TaNbWMo in I4/mmm (-1% biaxial strain in the (001) plane) was studied in MACE-MPA-0 (machine-learned potential) (remark: without LO-TO splitting), where its top zone-centre optical mode equals 232 cm^-1.
Within r²SCAN, La2AgAuIn2Ga4 in C2 (-0.8% biaxial strain in the (001) plane) is found to have a DOS near E$_{F}$ (about ±0.2 eV) of 0.293 states/eV per atom, a strain energy of 1.333 meV atom⁻¹ and an avg. in-plane stress (+ = tension) of -1.265 GPa.
Within r²SCAN, Br$_{2}$FrK in #166 (with the lattice vectors of FrKI$_{2}$) (remark: without LO-TO splitting) is found to have a top zone-centre optical mode of 83 cm^-1.
NbW2MoB4 in Amm2 was studied in r²SCAN, where its calculated bandgap equals 0.00 eV.
BaCu$_{2}$Mg$_{2}$ in #69 was studied in AM05, where its calculated bandgap equals 0.00 eV.
Ca$_{2}$Ga$_{3}$SiY$_{6}$ in #107 was studied in SevenNet-l3i5 (machine-learned potential) (remark: doubtful: it relaxed to a cell whose proportions differ from the given one's by over 8%), where its isotropic shear modulus μ (Hill approximation) equals 15.32 GPa, its Hill-averaged Young's modulus equals 41.07 GPa, its elastic tensor component C$_{11}$ equals 66.33 GPa, its elastic tensor component C$_{12}$ equals 24.60 GPa, its elastic tensor component C$_{13}$ equals 36.10 GPa and its elastic tensor component C$_{33}$ equals 61.56 GPa.
Within r²SCAN, Li$_{2}$Se$_{2}$SnTe$_{2}$Zn in #5 (with the lattice vectors of Li$_{2}$CdSnSe$_{2}$Te$_{2}$) (remark: doubtful) is found to have an ε$_{∞}$ (isotropic average) of 6.581 and a n$_{∞}$ (orientational average) of 2.565.
Cd$_{3}$Mn$_{2}$SeTe$_{4}$ in #119 was studied in r2SCAN+rVV10 (remark: not the ground state), where its E$_{f}$ equals -0.58 eV atom⁻¹.
ordered Ga$_{0.25}$Al$_{0.75}$As in #160 was studied in GGA-PBEsol, where its volume per atom equals 22.8 Å³/atom.
Within OFR2, BaP4 in P21/c (remark: doubtful: it includes the strain energy of another functional's geometry) is found to have an E$_{f}$ of -0.49 eV atom⁻¹.
Within PBEsol+DMFT, FeRh3Al2 in P4/mmm is found to have a calculated bandgap of 0.00 eV.
Ag$_{4}$AuSn in #5 was studied in GGA-PBEsol, where its volume per atom equals 17.6 Å³/atom.
Within HSE, Ba$_{3}$Nb$_{2}$O$_{9}$Sr in #164 (-4.5% biaxial strain in (10$\bar{1}$0), no Poisson relaxation) is found to have a calculated bandgap of 4.52 eV.
Within HSE, zircon-type hafnium(IV) silicate is found to have a calculated lowest direct bandgap of 7.628 eV.
Cu$_{2}$LaO$_{2}$Te$_{2}$Y in #99 was studied in r²SCAN, where its volume per atom equals 19.6 Å³/atom.
scandium monoselenide in #187 was studied in DFT-LDA, where its DOS near E$_{F}$ (about ±0.2 eV) equals 1.362 states/eV per atom and its ⟨v$_{F}$⟩ equals 2.285 10⁵ m/s.
trigonal GST147 (uniaxial strain ∥ [1$\bar{1}$00]: +2.4%) was studied in r2SCAN+rVV10, where its softest optical mode frequency at q = 0 (negative if unstable) equals -35.26 cm^-1.
Within GGA-PBEsol, C$_{5}$HfSi$_{2}$W$_{2}$ in #160 is found to have an E$_{f}$ of 0.25 eV atom⁻¹.
MgPtCuIn in F-43m was studied in PET-OMAD-S (machine-learned potential), where its volume per atom equals 16.0 Å³/atom.
HfP$_{2}$Ru$_{2}$ in #139 was studied in MACE-MPA-0 (machine-learned potential), where its isotropic shear modulus μ (Hill approximation) equals 45.99 GPa, its Hill-averaged Young's modulus equals 129.0 GPa, its elastic tensor component C$_{11}$ equals 339.5 GPa, its elastic tensor component C$_{12}$ equals 138.5 GPa, its elastic tensor component C$_{13}$ equals 173.1 GPa and its elastic tensor component C$_{33}$ equals 336.2 GPa.
Within PET-OMat-S (machine-learned potential), N$_{5}$Ta$_{2}$Ti$_{3}$ in #187 is found to have an E$_{f}$ of -1.41 eV atom⁻¹.
CNVW$_{3}$ in #44 ((010) plane strained biaxially by -1.5%) was studied in GGA-PBEsol (remark: without LO-TO splitting), where its top zone-centre optical mode equals 797 cm^-1.
Measurements on LiN3 (C2/m) find a formation enthalpy of 10.8 kJ/mol (298 K). Within r²SCAN, LiN3 in I4/mcm is found to have an E$_{f}$ of -0.06 eV atom⁻¹.
Measurements on PtSe2 (1T, P-3m1) find a band gap of 0.62 eV (film, bilayer, scanning tunneling spectroscopy). sudovikovite (platinum(IV) selenide) (under +2.25% shear between [11$\bar{2}$0] and [0001]) was studied in r2SCAN+D3(BJ), where its calculated bandgap equals 0.00 eV.
Mg$_{2}$Pb$_{3}$S$_{5}$ in #166 (uniaxial strain ∥ [1$\bar{1}$00]: +1%) was studied in MACE-MPA-0 (machine-learned potential), where its volume per atom equals 23.3 Å³/atom.
Within r²SCAN, tristrontium aluminate in #139 (+1.6% biaxial strain in (001), no Poisson relaxation) is found to have an avg. NN distance r$_{NN}$ of 2.050 Å, a shortest O nearest-neighbour distance of 1.792 Å and a longest O bond length in the first coordination shell of 1.941 Å.
Within r²SCAN, GeSi$_{13}$ in #160 is found to have an E$_{f}$ of 0.00 eV atom⁻¹.
Experiment gives MoTe2 (P63/mmc) a band gap of 1.0 eV (2H). hexagonal molybdenum(IV) telluride was studied in DFT-LDA, where its calculated bandgap equals 0.74 eV.
Within PET-OMAD-S (machine-learned potential), As$_{2}$Be$_{3}$H$_{3}$SbSr$_{3}$ in #146 is found to have an isotropic shear modulus μ (Hill approximation) of 42.86 GPa, a Hill-averaged Young's modulus of 102.5 GPa, a maximum phonon frequency at Γ (simulation cell) of 1422 cm^-1, an alloy formation enthalpy from the P3m1 parent compounds SrBeAsH and SrBeSbH of 7.132 meV atom⁻¹, a Poisson's ratio (Voigt–Reuss–Hill average) of 0.196 and a polycrystalline longitudinal sound velocity of 4.918 km s⁻¹.
Within PET-OMat-S (machine-learned potential), Cd2HgZnSe4 in Cm (-1.6% biaxial strain in the (001) plane) is found to have a softest optical mode frequency at q = 0 (negative if unstable) of 23.74 cm^-1.
Within GGA-PBEsol, cubic perovskite strontium metasilicate (uniaxial strain ∥ [110]: -2.4%) (remark: without LO-TO splitting) is found to have a top zone-centre optical mode of 681 cm^-1.
In$_{2}$SnTe in #122 was studied in GGA-PBEsol, where its elastic tensor component C$_{44}$ equals 20.51 GPa, its Poisson's ratio (Voigt–Reuss–Hill average) equals 0.311, its polycrystalline longitudinal sound velocity equals 3.198 km s⁻¹, its polycrystalline transverse sound velocity equals 1.676 km s⁻¹ and its Debye characteristic temperature from elastic data equals 169.2 K.